First-principles data

DFT-r2SCAN run on NaCl-type ThC finished: lattice parameter a = 5.366 Å; vs experiment: a = 5.34 Å (fcc)
optB86b-vdW run on InSb-I finished: lattice parameter a = 6.570 Å; vs experiment: a = 6.47 Å (single crystal, 300 K)
revPBE run on monoclinic perovskite BiMnO3 (C2/c, #15) finished: lattice parameter a = 9.715 Å, unit cell dimension b = 5.688 Å, c = 9.882 Å, β angle = 109.48 deg; vs experiment: a = 9.552, b = 5.627, c = 9.878 Å (single crystal, 300 K, single-crystal X-ray diffraction, on the paper's own axes)
BEEF-vdW run on akimotoite (MgSiO3) (R-3) finished: lattice parameter a = 4.789 Å, c = 13.748 Å; vs experiment: a = 4.736, c = 13.55 Å (akimotoite (ilmenite type), 298 K)
DFT-r2SCAN run on YCrO4 (I41/amd) finished: lattice parameter a = 7.115 Å, c = 6.242 Å; vs experiment: a = 7.112, c = 6.251 Å (diffraction)
RPBE run on GdPt (Pnma, #62) finished: lattice parameter a = 7.269 Å, unit cell dimension b = 4.563 Å, c = 5.697 Å; vs experiment: a = 7.088, b = 4.499, c = 5.591 Å (polycrystal, diffraction, on the paper's own axes)
rev-vdW-DF2 run on RbBO2 (R-3c, #167) finished: lattice parameter a = 13.223 Å, c = 7.604 Å; vs experiment: a = 13.21, c = 7.78 Å
revPBE run on tetragonal TlInSe2 (I4/mcm) finished: lattice parameter a = 8.473 Å, c = 7.057 Å; vs experiment: a = 8.084, c = 6.844 Å (TlSe type, 298 K, X-ray powder diffraction)
r²SCAN+D3 run on Pb3Bi(PO4)3 (Cc) finished: lattice parameter a = 10.368 Å, unit cell dimension b = 14.639 Å, c = 8.966 Å, β angle = 125.25 deg
DFT-r2SCAN run on double perovskite Sr2CaWO6 (P21/c, #14) finished: lattice parameter a = 5.760 Å, unit cell dimension b = 5.874 Å, c = 10.027 Å, β angle = 125.24 deg; vs experiment: a = 5.77, b = 5.854 Å (powder X-ray diffraction, on the paper's own axes)
DFT-PBE run on CoB (Pnma) finished: lattice parameter a = 5.168 Å, unit cell dimension b = 3.063 Å, c = 3.916 Å; vs experiment: a = 5.243, b = 3.037, c = 3.948 Å (diffraction, on the paper's own axes)
DFT-r2SCAN run on C15 LaPt2 (Fd-3m, #227) finished: lattice parameter a = 7.823 Å; vs experiment: a = 7.776 Å (C15)
LAK run on LuSi (Cmcm, #63) finished: lattice parameter a = 4.167 Å, unit cell dimension b = 10.289 Å, c = 3.756 Å; vs experiment: a = 4.15, c = 3.75 Å (on the paper's own axes)
LAK run on FeB-type YPt finished: lattice parameter a = 7.170 Å, unit cell dimension b = 4.560 Å, c = 5.640 Å
rev-vdW-DF2 run on Ti5Ge3 (P63/mcm, #193) finished: lattice parameter a = 7.540 Å, c = 5.178 Å; vs experiment: a = 7.556, c = 5.223 Å (polycrystal, powder XRD)
vdW-DF3-opt2 run on ilmenite-type CoTiO3 finished: lattice parameter a = 5.019 Å, c = 13.877 Å; vs experiment: a = 5.066, c = 13.918 Å (ilmenite type, 298 K, X-ray diffraction)
r²SCAN+D3 run on Li2BeF4 (R-3, #148) finished: lattice parameter a = 13.183 Å, c = 8.821 Å; vs experiment: a = 13.281, c = 8.888 Å (X-ray diffraction)
OFR2 run on Ga4SnS7 (Pc, #7) finished: lattice parameter a = 7.256 Å, unit cell dimension b = 6.373 Å, c = 12.440 Å, β angle = 106.50 deg; vs experiment: a = 7.269, b = 6.361, c = 12.408 Å (293 K, X-ray diffraction, on the paper's own axes)
r²SCAN+rVV10 run on Zr2Ga (I4/mcm, #140) finished: lattice parameter a = 6.678 Å, c = 5.427 Å; vs experiment: a = 6.712, c = 5.443 Å (CuAl2 type)
DFT-r2SCAN run on galenobismutite (PbBi2S4) finished: lattice parameter a = 12.212 Å, unit cell dimension b = 4.052 Å, c = 14.760 Å; vs experiment: a = 11.79, b = 4.1, c = 14.59 Å (diffraction, on the paper's own axes)
BLYP run on Cr5Ge3 (I4/mcm) finished: lattice parameter a = 9.541 Å, c = 4.870 Å; vs experiment: a = 9.427, c = 4.786 Å (D8m)
DFT-PBE run on Bi3O4Cl (C2/c, #15) finished: lattice parameter a = 19.749 Å, unit cell dimension b = 5.798 Å, c = 5.823 Å, β angle = 107.10 deg
revPBE+D3 run on MoBr3 (Pmmn, #59) finished: lattice parameter a = 6.010 Å, unit cell dimension b = 11.213 Å, c = 6.482 Å; vs experiment: a = 6.077, b = 11.442, c = 6.605 Å (X-ray diffraction, on the paper's own axes)
optB86b-vdW run on beta-GeS2 finished: lattice parameter a = 6.736 Å, unit cell dimension b = 16.180 Å, c = 11.307 Å, β angle = 90.86 deg; vs experiment: a = 6.695, b = 16.037, c = 11.423 Å (monoclinic layered, single crystal, 300 K, single-crystal X-ray diffraction, on the paper's own axes)
optB86b-vdW run on vacancy-ordered double perovskite Cs2SnBr6 (Fm-3m, #225) finished: lattice parameter a = 10.798 Å; vs experiment: a = 10.79 Å (J1_1 (K2PtCl6 type), diffraction)
r²SCAN+D4 run on hedenbergite (CaFeSi2O6) finished: lattice parameter a = 9.825 Å, unit cell dimension b = 8.956 Å, c = 5.219 Å, β angle = 104.28 deg; vs experiment: a = 9.851, b = 9.021, c = 5.252 Å (powder XRD, on the paper's own axes)
DFT-PBE run on NaBrO3 (P213, #198) finished: lattice parameter a = 6.830 Å; vs experiment: a = 6.72 Å (G0_1 (NaClO3 type), diffraction)
optB86b-vdW run on MgCu2-type LuAl2 finished: lattice parameter a = 7.705 Å; vs experiment: a = 7.742 Å (Cu2Mg type)
RPBE run on CaB6 (Pm-3m) finished: lattice parameter a = 4.179 Å; vs experiment: a = 4.152 Å (CaB6 type, 300 K, X-ray diffraction)
B3LYP run on TlBiS2 (R-3m, #166) finished: lattice parameter a = 4.206 Å, c = 22.745 Å; vs experiment: a = 4.15 Å (rhombohedral)
DFT-PBEsol run on CoP3 (Im-3, #204) finished: lattice parameter a = 7.641 Å; vs experiment: a = 7.707 Å
optB88-vdW run on LaNiC2 (Amm2) finished: lattice parameter a = 3.983 Å, unit cell dimension b = 4.564 Å, c = 6.163 Å; vs experiment: a = 3.96, b = 4.564, c = 6.203 Å (orthorhombic Amm2, powder XRD, on the paper's own axes)